Calculated properties

Compound; Symmetry; Case; Method; Remark; Result; expt.
CdI2-type VCl2; P-3m1; -; B3LYP; "it relaxed far from the starting structure; in its own antiferromagnetic order"; net magnetization 0.00 μB/atom; -
cubic CoSe2; Pa-3; -; revPBE+D3; -; unit-cell edge length a 5.740 Å; a = 5.859 Å
vacancy-ordered double perovskite Br6Cs2Te; -; -; HSE06+D3; -; E_f -1.22 eV/atom; -
Ba2GdInTe5; Cmc21; -; HSE06+D3; -; net magnetization 0.78 μB/atom; -
rock-salt EuSe; Fm-3m; -; r2SCAN; -; bulk modulus K 46 GPa; bulk modulus 48 GPa (cubic)
chalcopyrite CuGaS2; I-42d; -; r2SCAN+rVV10, under hydrostatic pressure; -; bulk modulus K 90 GPa; bulk modulus 96 GPa (gallite, isothermal, static compression)
CrGe2LiO6; P21/c; -; HSEsol; -; μ_spin(Cr) 2.38 μB; ordered moment 2.33 μB (monoclinic pyroxene, low-temperature, powder, for Cr, neutron diffraction)
hexagonal Na3Sb; -; r2SCAN+rVV10 optimized structure; LAK; -; computed band gap 1.26 eV; band gap 1.1 eV (hexagonal, n-type photocathode)
Cr; Im-3m; -; LAK; -; mean atomic volume 13.8 Å^3/atom; volume 11.99 Å³/atom (diffraction)
eta-Ni3Ti; -; -; r2SCAN+D3; -; mean atomic volume 11.2 Å^3/atom; volume 11.67 Å³/atom (diffraction)
K2O2; Cmce; -; BLYP; -; "unit-cell edge length a 6.882 Å; unit-cell edge length b 7.145 Å; unit-cell edge length c 6.636 Å"; a = 6.736, b = 7.001, c = 6.479 Å (diffraction, on the paper's own axes)
BiEuO9W2; Pnma; -; RPBE; -; "unit-cell edge length a 33.393 Å; unit-cell edge length b 5.795 Å; unit-cell edge length c 4.099 Å"; a = 32.295, b = 5.652, c = 3.985 Å (293 K, diffraction, on the paper's own axes)